formula	symmetry	theory	remark	result	observed
Bi<sub>2</sub>Te<sub>2</sub>S	P2<sub>1</sub>/m	HSE06	-	calculated smallest direct gap 0.94 eV; calculated band gap with SOC 0.17 eV; calculated lowest direct energy gap with spin–orbit effects 0.37 eV	Bi2Te2S (R-3m): band gap = 0.22 eV (polycrystal, from the Seebeck coefficient against temperature)
C<sub>7</sub>H<sub>4</sub>O<sub>2</sub>SZn	C2/c	HSE06	-	calculated smallest direct gap 3.71 eV; calculated band gap with SOC 3.71 eV	-
SrZrGeO<sub>5</sub>	C2/c	HSE06	-	calculated smallest direct gap 5.49 eV; calculated band gap with SOC 5.49 eV	-
Ti<sub>5</sub>O<sub>9</sub>	P-1	HSE06	-	calculated smallest direct gap 1.35 eV	-
CePaS<sub>4</sub>	I4<sub>1</sub>/amd	HSE06	-	calculated smallest direct gap 1.76 eV	-
V<sub>5</sub>Se<sub>8</sub>	C2/m	HSE06	-	calculated smallest direct gap 0.66 eV	-
PaH2Te	Pmmn	HSE06	-	calculated smallest direct gap 0.51 eV	-
K<sub>2</sub>NaDyF<sub>6</sub>	I4/m	HSE06	4f levels left out	calculated smallest direct gap 8.85 eV	-